Computed values

| compound | space group | case | functional | remark | cell volume per atom [A^3/atom] | measured |
|---|---|---|---|---|---|---|
| MnNBr | P$\bar{6}$m2, No. 187 | at 4 GPa | r2SCAN+rVV10 | not the ground state | 17 | - |
| Bi$_2$PbHfO$_6$ | R$\bar{3}$, No. 148 | at 3 GPa | PBE | - | 16 | - |
| TaW$_3$C$_2$ | P6$_3$/mmc, No. 194 | at 12 GPa | CHGNet 0.3.0 (machine-learned potential) | - | 12 | - |
| cubic SrTiO3 | Pm-3m | - | PBE+U | - | 12 | volume = 11.85 Å³/atom (diffraction) |